Simulation summary

| formula | space group | case | theory | remark | result | experiment |
|---|---|---|---|---|---|---|
| Al₃FePt₂Hf₃ | P6̄2m, No. 189 | - | r²SCAN+SOC | - | largest spin moment on one atom 1.525 μB; largest orbital moment on one atom, in size 0.050 μB | - |
| CoMg₅S₆ | C2/m, No. 12 | - | r2SCAN meta-GGA | - | largest spin moment on one atom 2.490 μB | - |
| VIn₂F₆ | C2/m, No. 12 | antiferromagnetic order between adjacent (001) planes | DFT (PBEsol) | - | largest spin moment on one atom 1.048 μB; energy relative to the ferromagnetic start 0.37 meV per V atom | - |
| CuFeAg₂P₂O₈ | P4̄, No. 81 | -1.5% axial strain in the [001] direction | revPBE0 | doubtful: it relaxed to a cell whose proportions differ from the given one's by over 8% | largest spin moment on one atom 3.556 μB; energy relative to the unstrained cell 0.210 meV/atom; uniaxial stress, positive in tension -0.264 GPa | - |
| W2MoVTe8 | P3m1 | - | HSE06 hybrid DFT | - | largest spin moment on one atom 1.432 μB | - |
| UAuP2 | I4/mmm | - | OFR2 | doubtful | largest spin moment on one atom 1.268 μB | - |
| O | P4₁2₁2, No. 92 | 6 GPa | DFT-LDA | doubtful: it relaxed to a cell whose proportions differ from the given one's by over 8% | largest spin moment on one atom 0.466 μB | - |
| Bi₂PtMnO₈ | Cmmm, No. 65 | - | HSE06 hybrid DFT | - | largest spin moment on one atom 3.277 μB | - |
| BiMn₂Na₃O₆ | C2, No. 5 | biaxially strained by +1.5% in the (001) plane | r2SCAN meta-GGA | - | largest spin moment on one atom 3.677 μB; energy relative to the unstrained cell 4.118 meV/atom; mean in-plane stress, positive in tension 3.653 GPa | - |
| rhombohedral BiFeO3 | R3c | - | r2SCAN meta-GGA | - | largest spin moment on one atom 3.881 μB | ordered moment = 4.11 μB (rhombohedrally distorted perovskite, single crystal, for Fe) |
| NiEuGe₃ | I4mm, No. 107 | constrained to the EuPtGe₃ lattice | DFT (PBEsol) | - | largest spin moment on one atom 6.504 μB | - |
| Cr₂VHf₂N₅ | R3m, No. 160 | - | r2SCAN meta-GGA | doubtful: the cells may differ in a second way, such as a distortion that only some of them made, so their differences needn't come from the stated change | largest spin moment on one atom 2.316 μB | - |